First-principles data

When hexagonal La$_{2}$O$_{3}$ (+1.5% [1-100]/[0001] shear strain) is calculated with r2SCAN+SOC, the energy relative to the unstrained cell is 0.741 meV/atom and the shear stress is 0.965 GPa.

When CePtSi in P6$_{3}$/mmc is calculated with PBEsol, the volume is 20 Å³/atom.

We ran r2SCAN on GaNbO$_{4}$ in Cmmm and found that its transverse speed of sound in a polycrystal is 4.284 km/s and its elastic Debye temperature is 641.9 K.

When SrMnSeO6 in P312 (on the lattice of SrMnSO6) is calculated with ωB97X, the net moment is 0.3 μB/atom.

When TaMo$_{8}$ in I4/mmm (+1% isotropic strain within the (100) plane) is calculated with optPBE-vdW, the density of states within about 0.2 eV of the Fermi level is 0.585 states/eV per atom, the energy relative to the unstrained cell is 4.489 meV/atom and the mean in-plane stress, positive in tension is 4.638 GPa.

We ran PBEsol on CaCu$_{2}$O$_{2}$ in I4$_{1}$/amd and found that its density is 5.139 g/cm³, its mean distance to the nearest neighbour is 1.922 Å, its lattice constant a is 5.212 Å, its lattice constant c is 9.476 Å and its mean distance from the Ca site to its 6 nearest neighbours is 2.491 Å.

We ran PBEsol+DMFT on Sn2MnTe4 in R-3m and found that its largest lasting moment of a d shell in the paramagnet is 3.937 μB and its largest instantaneous moment of a d shell is 4.033 μB.

We ran PBEsol on Al$_{3}$PAs$_{2}$ in I-4m2 and found that its lowest optical phonon at the zone centre (negative if imaginary) is 88.25 cm⁻¹, its mean electronic relative permittivity is 9.120 and its long-wavelength refractive index (mean over directions) is 3.020.

When Ta$_{2}$Co$_{9}$Ni in P4/mmm is calculated with SevenNet-0 (machine-learned potential), the elastic constant C44 is 97.17 GPa, the Poisson's ratio (Hill average) is 0.355, the longitudinal speed of sound in a polycrystal is 5.124 km/s, the transverse speed of sound in a polycrystal is 2.431 km/s and the elastic Debye temperature is 358.9 K.

We ran PBEsol on NaGaBi in C2/m and found that its density is 5.873 g/cm³, its mean distance to the nearest neighbour is 2.824 Å, its lattice constant b is 4.498 Å, its β of the conventional cell is 98.34 ° and its mean distance from the Bi site to its 7 nearest neighbours is 3.039 Å.

We ran r2SCAN on K$_{3}$Mg$_{2}$F$_{7}$ in I4/mmm (-3% isotropic strain within the (001) plane) and found that its strain normal to the (001) plane is 1.874 %.

We ran PBEsol on Pb$_{2}$YFe$_{3}$O$_{8}$ in P4/mmm (at the lattice parameters of Ba$_{2}$YFe$_{3}$O$_{8}$) and found that its density of states within about 0.4 eV of the Fermi level is 0.412 states/eV per atom, its spin polarisation near the Fermi level is -60.19 % and its largest spin moment on one atom is 3.174 μB.

When Hf$_{2}$InN in R-3m (+2% [11-20] uniaxial strain, lateral dimensions fixed) is calculated with MS1, the density of states within about 0.2 eV of the Fermi level is 0.396 states/eV per atom.

When YCoZn$_{4}$ in F-43m (at 10 gigapascals) is calculated with PBEsol, the volume is 14 Å³/atom.

We ran PBEsol on KAu$_{2}$P in I-42d and found that its volume is 30 Å³/atom.

We ran HSE06+D3(BJ) on C$_{6}$H$_{8}$N$_{3}$O$_{5}$Re in P-1 (at 4 gigapascals) and found that its calculated smallest direct gap is 4.262 eV.

When Ti$_{4}$MoWSe$_{2}$Te$_{10}$ in Cm (-3% uniaxial strain parallel to [010]) is calculated with r2SCAN+rVV10, the longest distance from Te to its first shell of neighbours is 2.793 Å and the mean transverse strain is 0.918 %.

We ran r2SCAN on MnB4 in Immm (-1.2% biaxial strain in the (100) plane) and found that its volume is 7 Å³/atom. Experiment gives unstrained MnB4 (C2/m) a volume of 7.33 Å³/atom (diffraction).

We ran LDA on SbOBr$_{2}$I in C2/m and found that its density of states within about 0.2 eV of the Fermi level is 0.387 states/eV per atom.

When Ba$_{3}$SrNb$_{2}$O$_{9}$ in P-3m1 (+2.4% uniaxial strain parallel to [11-20]) is calculated with vdW-DF2, the calculated smallest direct gap is 2.909 eV.

When InAlAsSb in P4/mmm (at the lattice parameters of InGaAsSb) is calculated with SCAN, the density of states within about 0.2 eV of the Fermi level is 0.543 states/eV per atom and the mean Fermi velocity is 7.353 10⁵ m/s.

When ordered Sn$_{0.5}$Si$_{2.5}$N$_{4}$ in Pm is calculated with GW (G0W0@r2SCAN), the calculated band gap is 5.1 eV.

We ran WC on ZnSiO$_{3}$ in Pnma and found that its hole mass (harmonic mean over directions) is 1.936 m_e.

We ran r2SCAN on Nb$_{2}$C$_{3}$ in Cmcm and found that its density is 7.235 g/cm³, its mean distance to the nearest neighbour is 1.873 Å, its lattice constant a is 2.910 Å, its lattice constant b is 17.95 Å, its lattice constant c is 3.899 Å and its mean distance from the C site to its first shell of neighbours is 2.009 Å.

We ran PBEsol on InTe$_{2}$ in P-3m1 (+0.5% isotropic strain within the (10-10) plane) and found that its volume is 30 Å³/atom.

We ran PBEsol on a sheet of CdSn5O6 (+0.8% biaxial strain in its plane) (remark: doubtful) and found that its ionization energy is 4.9 eV.

We ran r2SCAN+D3(BJ) on TaPtTe$_{5}$ in Cmcm (+3% biaxial (010) strain at constant perpendicular cell length) and found that its mean distance to the nearest neighbour is 2.754 Å, its shortest distance from Ta to its first shell of neighbours is 2.852 Å and its longest distance from Ta to its first shell of neighbours is 2.988 Å.

We ran SevenNet-l3i5 (machine-learned potential) on LuCu$_{6}$N$_{8}$ in Fm-3m and found that its energy of formation is 0.7 eV/atom.

When Pb$_{4}$Hg$_{2}$Se$_{5}$Te in P-3m1 is calculated with r2SCAN, the density of states within about 0.4 eV of the Fermi level is 0.191 states/eV per atom, the elastic constant C11 is 70.60 GPa, the elastic constant C12 is 49.97 GPa, the elastic constant C13 is 41.36 GPa, the elastic constant C33 is 76.89 GPa and the elastic constant C44 is 8.53 GPa.

When NiP$_{2}$ in Pa-3 (at the lattice parameters of PtP$_{2}$) is calculated with PET-MAD-S 1.6 (machine-learned potential), the longitudinal speed of sound in a polycrystal is 5.838 km/s, the transverse speed of sound in a polycrystal is 3.932 km/s and the elastic Debye temperature is 510.4 K.

We ran optPBE-vdW on V$_{5}$CrRu$_{4}$ in P4/mmm and found that its calculated band gap is 0.0 eV.

We ran r2SCAN on Au$_{3}$Ge in Imm2 (remark: without LO-TO splitting) and found that its top optical phonon is 199 cm-1.